Q: What does rVV10 give for WTaSe3Te in P3m1, trigonal (-1.5% biaxial strain parallel to (0001))?
A: The volume is 23 Å³/atom.

Task: estimate the DFT-PBEsol result for Au2Cd in Immm.
Answer: bulk modulus 136 GPa

Q: What does DFT (LDA) give for Ge2N2O in Imm2, orthorhombic (+0.8% biaxial strain parallel to (001))?
A: The energy relative to the unstrained cell is 1.092 meV/atom and the mean in-plane stress, positive in tension is 1.716 GPa.

Q: What does DFT (r2SCAN) give for GaAl3Ca4As4O4 in P1, triclinic?
A: The formation energy is -1.9 eV/atom.

Q: What does DFT-PBEsol give for Cu4RhMo in F-43m, cubic?
A: The formation energy is 0.1 eV/atom.

Q: What does PET-OMat-S (machine-learned potential) give for Co3Ni in Pm-3m (at 3 GPa)?
A: The lowest optical phonon at the zone centre (negative if imaginary) is 183.9 cm⁻¹.

Q: What does PET-OMAD-S (machine-learned potential) give for NbTiC in R3m, rhombohedral?
A: The elastic constant C44 is 28.30 GPa and the Poisson's ratio (Hill average) is 0.358.

Q: What does PET-OMat-S (machine-learned potential) give for CsGeAs in P3m1, trigonal?
A: The lowest optical phonon at the zone centre (negative if imaginary) is 54.00 cm⁻¹.

Q: What does DFT (r2SCAN) give for LaSeO3Cl in P21/m?
A: The mean distance from Se to its 3 nearest neighbours is 1.704 Å.

Q: What does WC give for Ga4N2AsSb in Pmm2 (remark: doubtful: it includes the strain energy of another functional's geometry)?
A: The formation energy is 0.0 eV/atom.

Task: estimate the DFT (r2SCAN) result for Al6GaP3As4 in C2/m, monoclinic (remark: without LO-TO splitting).
Answer: highest zone-center phonon frequency 309 cm-1

Task: estimate the WC result for ordered SrS0.2Se0.8 in I4/mmm, tetragonal (at a pressure of 1 GPa).
Answer: calculated smallest direct gap 2.143 eV

Task: estimate the AM05 result for ZnRuSr in P-6m2, hexagonal.
Answer: formation energy 0.4 eV/atom

In experiments on unstrained Ga2MgSe4 (defect chalcopyrite-like, tetragonal, I-4), the band gap is 2.96 eV (powder, 300 K, UV-Vis-NIR diffuse reflectance).
Q: What does hybrid DFT (HSE06) give for Ga2MgSe4 in I-42m, tetragonal (with the lattice vectors of MgAl2Se4)?
A: The calculated band gap is 2.2 eV.

Q: What does PET-MAD-S 1.6 (machine-learned potential) give for Al2TeSe4 in I4/m (+2% biaxial strain in the (001) plane, other dimensions held)?
A: The energy relative to the unstrained cell is 2.787 meV/atom and the mean in-plane stress, positive in tension is 0.776 GPa.

Task: estimate the DFT-PBEsol result for Li2NaCsTe2 in P4mm, tetragonal.
Answer: static dielectric constant 9

Task: estimate the DFT (r2SCAN) result for Mg2Ge2PSb3 in C2, monoclinic.
Answer: hole mass (harmonic mean over directions) 0.168 m_e and highest zone-centre vibration of the computed cell 349.6 cm⁻¹

Q: What does DFT-PBEsol give for PtFe7 in Im-3m, cubic (with the lattice vectors of Fe7Ni)?
A: The density of states within about 0.2 eV of the Fermi level is 0.955 states/eV per atom, the spin polarisation near the Fermi level is 13.07 % and the largest spin moment on one atom is 2.443 μB.

Task: estimate the HISS+SOC result for MgZr2Ti in P4/mmm.
Answer: volume 22 Å³/atom

Q: What does DFT-PBEsol give for ordered Zn0.5Hg0.5Se in Cm, monoclinic?
A: The volume is 25 Å³/atom.

Q: What does GW (G0W0 from LDA) give for K2AsF5 in I4mm, tetragonal?
A: The calculated smallest direct gap is 8.486 eV.

Q: What does DFT-PBEsol give for AlLa3O in Pm-3m, cubic?
A: The phonon-limited resistivity at 300 K is 20 μΩ cm.

Task: estimate the hybrid DFT (HSE06) result for Ca5Te3SSe in Cm, monoclinic.
Answer: density 3.944 g/cm³, mean distance to the nearest neighbour 3.010 Å, lattice constant a 14.51 Å, lattice constant b 4.334 Å, lattice constant c 10.68 Å and β of the conventional cell 119.5 °

Task: estimate the DFT (LDA) result for NaBaSb in P4/nmm.
Answer: volume 33 Å³/atom

Task: estimate the CAM-B3LYP result for Na2Li2SnO4 in C2/m (-1.5% uniaxial strain along [100]).
Answer: calculated band gap 6.9 eV

Q: What does rVV10 give for ordered TiS1.5Se0.5 in P-3m1, trigonal?
A: The calculated band gap is 0.0 eV.

Task: estimate the vdW-DF-C09 result for CdGe2I6 in C2/m, monoclinic.
Answer: hole mass (harmonic mean over directions) 0.878 m_e

Measurements on SrZnGeS4 (orthorhombic, Fdd2) find a band gap of 3.63 eV.
Task: estimate the hybrid DFT (HSE06) result for SrZnGeS4 in I-4.
Answer: calculated smallest direct gap 3.384 eV and hole mass (harmonic mean over directions) 1.277 m_e

Task: estimate the BEEF-vdW result for PbCs2Cl2At2 in I4/mmm, tetragonal (remark: without LO-TO splitting).
Answer: highest zone-center phonon frequency 99 cm-1

Task: estimate the DFT (r2SCAN) result for Be2PN3 in Cmc21 (at 5 GPa) (remark: without LO-TO splitting).
Answer: highest zone-center phonon frequency 1046 cm-1

Q: What does DFT-PBEsol give for Ga2InGe in Pmmm, orthorhombic?
A: The calculated band gap is 0.0 eV.

Task: estimate the DFT (r2SCAN) result for ordered Sc0.5In0.5N in R-3m, rhombohedral.
Answer: formation energy -1.1 eV/atom